- Fe3Si (Fm-3m): rMS-RPBEl V/N 10.8 Å3/atom [measured: volume 11.24 Å³/atom (diffraction)]
- Ga7P2N4Sb (R3m): r2SCAN+rVV10 V/N 16.0 Å3/atom
- cubic perovskite barium zirconate: OFR2 V/N 14.7 Å3/atom [measured: volume 14.73 Å³/atom (diffraction)]
- trigonal GaAl<sub>3</sub>As<sub>3</sub>Sb (P3m1): DFT (PBEsol) single-crystal elastic constant C44 27.91 GPa, Poisson's ratio (Voigt–Reuss–Hill average) 0.271, empirical-model Hv 5.315 GPa, speed of sound (longitudinal, polycrystalline) 5.136 km/s, shear sound speed (polycrystalline) 2.879 km/s, θ<sub>D</sub> from elastic constants 329.3 K
- orthorhombic Mg<sub>2</sub>Al<sub>2</sub>O<sub>5</sub> (Ima2): hybrid DFT (HSE06) calculated band gap 5.03 eV
- monoclinic Ba<sub>2</sub>SiGeO<sub>6</sub> (P2<sub>1</sub>): DFT (r2SCAN) minimum optical phonon frequency ω<sub>min</sub> at the Γ point (imaginary modes negative) 47.76 1/cm, average ε<sub>∞</sub> 2.947, n<sub>avg</sub> (long-wavelength limit, mean over directions) 1.717
- trigonal AuBiAs (P3m1): SevenNet-l3i5 (machine-learned potential) (remark: without LO-TO splitting) top zone-centre optical mode 118 1/cm
- tetragonal SrCdZn (P4/nmm): PET-OMat-S (machine-learned potential) (remark: doubtful: it relaxed to a cell whose proportions differ from the given one's by over 8%) V/N 27.9 Å3/atom
- Mn2W (C2/m): SevenNet-l3i5 (machine-learned potential) V/N 12.6 Å3/atom
- tetragonal CuSiP<sub>2</sub> (I-42d): PET-MAD-S 1.6 (machine-learned potential) (remark: without LO-TO splitting) top zone-centre optical mode 446 1/cm
- palladinite (palladium oxide), +3% uniaxial deformation along [001]: OFR2 V/N 12.4 Å3/atom [measured: unstrained PdO (P42/mmc): volume 12.23 Å³/atom (diffraction)]
- tetragonal SrZn<sub>3</sub>In (I4mm): DFT (r2SCAN) (remark: without LO-TO splitting) top zone-centre optical mode 172 1/cm